Calculated properties

[HSE] Sr4Dy4AgCu2AuTe6Se6 (Pm, #6) (remark: 4f levels left out): calculated energy band gap = 1.27 eV
[r²SCAN] Ag3AsS4 (Pmn21, #31): average volume per atom = 22.6 A^3/atom; vs observed: volume = 22.33 Å³/atom (diffraction)